First-principles data

Task: estimate the HSE06@PBE result for trigonal Zn6S5Se (P3m1, #156) (+0.75% biaxial strain in the (0001) plane).
Answer: theoretical min. direct gap 2.733 eV

In the lab, unstrained SrS (Fm-3m) shows a zone-centre TO phonon of 185 cm⁻¹.
Q: What does PBEsol+D3(BJ) give for rock-salt strontium sulphide (+3% uniaxial strain along [001], other dimensions held) (remark: without LO-TO splitting)?
A: The highest optical phonon frequency at Γ is 203 cm-1.

Q: What does PBE give for tetragonal MgCd2Te3 (I-4m2, #119)?
A: The formation energy per atom is -0.59 eV atom⁻¹.

Q: What does PBE+D3(BJ) give for 1T-HfSe2 (P-3m1) (remark: without LO-TO splitting)?
A: The highest optical phonon frequency at Γ is 219 cm-1.

Q: What does LDA give for cubic MoCoSi (F-43m, #216)?
A: The magnetization M is 0.00 μB per atom.

Task: estimate the PBEsol result for tetragonal Re3MoO12 (P4/mmm, #123) (on the lattice of W3MoO12).
Answer: theoretical energy band gap 0.00 eV

Q: What does HSE06 give for cristobalite-type boron arsenate?
A: The theoretical min. direct gap is 6.742 eV.

Task: estimate the LDA result for hexagonal W3MoSe8 (P-6m2, #187).
Answer: electron effective mass m* 0.53 m₀

Task: estimate the PBEsol result for cubic SnN (Fm-3m, #225).
Answer: c44 51.36 GPa

When AlAs (F-43m) is measured, the highest zone-centre phonon is 363 cm⁻¹ (zinc blende, Raman).
Q: What does PBE give for zinc-blende aluminum arsenide (remark: without LO-TO splitting)?
A: The highest optical phonon frequency at Γ is 346 cm-1.

Q: What does HSE06 give for HfPtS4 (P3m1) (on the lattice of HfSnS4)?
A: The theoretical min. direct gap is 2.287 eV.

Task: estimate the HSE06+D4 result for monoclinic MgZn7O8 (Pm, #6) (-0.8% uniaxial strain along [010]).
Answer: theoretical min. direct gap 2.652 eV

Task: estimate the PET-OMat-S+D3(BJ) (machine-learned potential) result for tetragonal HfZr4O10 (I4/m, #87) (+1.5% biaxial strain in the (001) plane).
Answer: total energy per atom referenced to zero strain 8.879 meV atom⁻¹ and mean in-plane stress σ∥ (positive = tensile) 8.506 GPa

In the lab, Mg (P63/mmc) at ambient pressure shows a volume of 23.79 Å³/atom (diffraction).
Q: What does r²SCAN give for hcp magnesium metal (P6_3/mmc, #194) (at 8 GPa)?
A: The mean atomic volume is 19.3 Å³/atom.

In experiments on LaAlO3 (R-3c), the electronic permittivity is 4.51 (perovskite, single crystal, FTIR reflectivity with factorized TO-LO fit) and the refractive index is 2 (at 1240 nm, spectroscopic ellipsometry).
Q: What does LDA give for rhombohedral LAO (R-3c, #167)?
A: The wavenumber of the lowest-lying optical phonon at the Brillouin zone centre (negative if imaginary) is 27.45 cm-1, the relative permittivity εr (electronic contribution, averaged over directions) is 4.741, the directionally averaged long-wavelength refractive index is 2.177 and the signed birefringence (nε − nω) is -0.015.

Q: What does r²SCAN give for a nanosheet of Bi2PCl2I?
A: The conduction band minimum below the vacuum level is 3.73 eV.